First-principles data

Calculations on La2NiN2 (I4/mmm) with PBEsol yield a density of states within about 0.2 eV of the Fermi level of 0.265 states/eV per atom, a shear modulus (Hill average) of 56.01 GPa, a Young's modulus (Hill average) of 145.7 GPa, an elastic constant C11 of 203.5 GPa, an elastic constant C12 of 87.55 GPa and an elastic constant C13 of 61.34 GPa. Calculations on α-Si3N4 (P31c) (+4.5% biaxial strain in the (11-20) plane, other dimensions held) with HSE06 yield a theoretical smallest direct gap of 5.724 eV. Experimentally, unstrained Si3N4 (P31c) has an optical gap of 5.6 eV (powder, diffuse reflectance edge). Calculations on hexagonal Al2 Pd1 (P-62m) with optPBE-vdW yield a density of states within about 0.2 eV of the Fermi level of 0.357 states/eV per atom and an energy relative to the Fm-3m structure of 64.38 meV/atom. With r2SCAN, we obtain for cubic Be1 Cu1 P1 (F-43m) (remark: without LO-TO splitting) a highest zone-center phonon of 381 cm-1. With PET-MAD-S 1.6 (machine-learned potential), we obtain for rhombohedral Ag3 Ba1 Si1 (R3m) a volume of 23.9 Å³/atom. Calculations on hexagonal Cu1 Ni2 Ru1 (P-6m2) with r2SCAN yield a formation energy of 0.14 eV/atom. Calculations on Sr2Al2O5 (C2/m) with r2SCAN yield a volume of 12.7 Å³/atom. With LDA, we obtain for PdTeSe (P21/c) (+0.8% uniaxial strain along [010]) a theoretical band gap of 0.00 eV. With PBEsol, we obtain for hexagonal N3 Nb1 V1 Zr1 (P6322) a lowest optical phonon at the zone centre (negative if imaginary) of 138.6 cm⁻¹. With PET-OMat-S (machine-learned potential), we obtain for orthorhombic Co1 Pd1 Ti4 (Cmmm) a shear modulus (Hill average) of 56.43 GPa, a Young's modulus (Hill average) of 148.7 GPa, a Poisson's ratio (Hill average) of 0.318, a longitudinal speed of sound in a polycrystal of 5.711 km/s, a transverse speed of sound in a polycrystal of 2.952 km/s and an elastic Debye temperature of 396.8 K. With HSE06, we obtain for hexagonal Al4 Ca3 Sn2 (P-62m) (remark: doubtful: it includes the strain energy of another functional's geometry) a formation energy of -0.41 eV/atom. With rVV10, we obtain for triclinic As4 O3 S1 (P1) a shear modulus (Hill average) of 11.35 GPa, a Young's modulus (Hill average) of 29.73 GPa, a highest zone-centre vibration of the computed cell of 546.7 cm⁻¹ and a Poisson's ratio (Hill average) of 0.310. Calculations on hexagonal silver trifluoride (P6322) with PBEsol (remark: without LO-TO splitting) yield a highest zone-center phonon of 502 cm-1. With r2SCAN, we obtain for orthorhombic Ca2 Cl5 Rb1 (Immm) (remark: doubtful) a hole mass (harmonic mean over directions) of 2.514 m_e. Calculations on cubic Ag1 Cl6 Cs1 Fr1 Ga1 (F-43m) with PET-MAD-S 1.6 (machine-learned potential) yield a formation energy of -1.64 eV/atom. With r2SCAN+SOC, we obtain for cubic tungsten triselenide (Pm-3m) (+2.4% biaxial strain in (001), no Poisson relaxation) a mean in-plane stress, positive in tension of 4.078 GPa. Calculations on monoclinic O1 S7 Sc4 (Cm) with SevenNet-0 (machine-learned potential) (remark: doubtful: it relaxed to a cell whose proportions differ from the given one's by over 8%) yield a bulk modulus of 71 GPa. With LDA, we obtain for trigonal Pt2 Se4 Te2 Ti1 (P-3m1) (+2% [11-20] uniaxial strain) a theoretical band gap of 0.00 eV. Calculations on hexagonal Cu2 Pt3 Sr1 (P6/mmm) with PBEsol (remark: doubtful) yield a density of states within about 0.2 eV of the Fermi level of 0.560 states/eV per atom. Calculations on 2H-aluminium phosphide with PBEsol yield a lowest optical phonon at the zone centre (negative if imaginary) of 99.04 cm⁻¹, a mean lattice thermal conductivity at 300 K of 75.30 W/(m K), a lattice thermal conductivity across the c axis at 300 K of 75.98 W/(m K), a lattice thermal conductivity along the c axis at 300 K of 73.92 W/(m K) and a mean lattice thermal conductivity at 300 K with a single isotope of each element of 75.30 W/(m K). Measurements on AlP (cubic, F-43m) find a thermal conductivity of 92 W/(m K). Calculations on tetragonal Cu2 Hg1 S4 Sn1 (I-42m) (-2.4% [100] uniaxial strain) with optPBE-vdW yield a lowest optical phonon at the zone centre (negative if imaginary) of 39.63 cm⁻¹. With MACE-MPA-0+D3(BJ) (machine-learned potential), we obtain for monoclinic Ag2 Ba2 Bi2 S5 Se1 (Pm) a formation energy of -0.98 eV/atom. Calculations on Y2Se3 (C2/c) with PBEsol0 yield a theoretical smallest direct gap of 2.861 eV. Calculations on trigonal Cs1 F6 K1 Pb1 (P3m1) (biaxial ε∥ = -1%, (0001) plane) with OFR2 yield a theoretical band gap of 3.66 eV.